Calculated properties

crystal & space group & system & expt. & theory & remark & result \\
\hline
CrMnPGe & Cm & -2% uniaxial strain along [100] & - & PBEsol & doubtful & magnetic moment per atom 0.00 μB per atom \\
W₃TaS₂Se₆ & Pm & - & - & LDA & doubtful: it includes the strain energy of another functional's geometry & formation energy -0.76 eV per atom \\
Cd₂I₃Cl & R3̄m & -0.8% biaxial strain in the (0001) plane & - & vdW-DF-cx & - & volume 33.2 Å3/atom \\
LuNi₅ & P6/mmm & - & - & revTPSS & doubtful: it includes the strain energy of another functional's geometry & formation energy -0.34 eV per atom \\
CdS & P6₃mc & on the lattice of CdSe & unstrained CdS (P63mc): band gap = 2.42 eV & HSE06@PBE & - & computed Eg 1.76 eV \\
RbSO2F & P21/m & +1% biaxial strain in the (001) plane & - & PBEsol & - & longest center-to-vertex distance in the S coordination polyhedron 1.477 Å; strain perpendicular to the (001) plane -0.476 % \\
Ge₂STe & Pm & - & - & GW (G0W0@PBE) & - & computed Eg 0.53 eV \\
Cu₃Hg₃P₄ & P4̄3m & - & - & PBE+D3(BJ) & doubtful: it includes the strain energy of another functional's geometry & formation energy 0.28 eV per atom \\
TaWMo₂N₂ & P2₁/m & - & - & r2SCAN & - & DOS within ~0.4 eV of EF 0.311 states/eV per atom \\
Cs₂ZnS₂ & Ibam & - & - & revPBE & - & formation energy -1.21 eV per atom \\
sarcopside-type Ni₃P₂O₈ & - & +2% uniaxial strain along [010] & - & PBEsol & - & longest center-to-vertex distance in the Ni coordination polyhedron 2.154 Å; mean ε_trans -0.558 % \\
Sc₂AlInN₄ & Pmm2 & - & - & PBEsol & - & volume 10.9 Å3/atom \\
Sn₂GeCdO₄ & - & 2D form, on the lattice of Sn2GeZnO4 & - & r2SCAN & - & minimum optical phonon frequency ω_min at the Γ point (imaginary modes negative) -151.4 cm-1 \\
BaCaTi₂O₆ & P4mm & - & - & PBE & doubtful & me* 0.71 mₑ \\
In₄N₃P & P3m1 & - & - & r2SCAN & - & volume 17.8 Å3/atom \\
cubic perovskite CsCdF3 & Pm-3m & -2.4% biaxial strain in the (001) plane & - & PW91 & - & computed Eg 3.34 eV \\
Ni2GeSi & Pmm2 & -1% uniaxial strain along [100] & - & WC & - & volume 12.2 Å3/atom \\
Sr₃Ti₂SnO₉ & P4/mmm & -1.2% uniaxial strain along [100] & - & PBE & - & volume 12.7 Å3/atom \\
WCrGe₂Si₂ & Amm2 & +3% biaxial strain in the (001) plane, other dimensions held & - & PBE & doubtful & DOS within ~0.2 eV of EF 0.192 states/eV per atom \\
MgCu2Se2 & P-4m2 & +1% uniaxial strain along [100], other dimensions held & - & HSEsol & doubtful: the step to a band edge, which was taken from another method's bands, may not hold here & computed minimum direct band gap 0.447 eV \\
NiAl₅ & R3̄c & - & - & PBE & - & volume 15.0 Å3/atom \\
LaBiAl₂O₆ & P4/nbm & - & - & HSE06 & doubtful: it includes the strain energy of another functional's geometry & relative energy E_rel (reference: I4̄2m ordering) 2.783 meV per atom \\
moncheite (PtTe₂) & - & - & - & r²SCAN+rVV10 & doubtful & average electron speed at the Fermi level 5.588 10⁵ m/s \\
CuAl₂ & Fm3̄m & on the lattice of PtAl2 & unstrained CuAl2 (I4/mcm): Poisson's ratio = 0.34 & PBE & - & elastic constant C44 52.35 GPa; direction-averaged ωp 7.740 eV; direction-averaged ρλ 9.737 10⁻¹⁶ Ω m²; Voigt-Reuss-Hill Poisson ratio ν_VRH 0.219; longitudinal acoustic velocity (polycrystalline average) 5.721 km/s; shear sound speed (polycrystalline) 3.434 km/s \\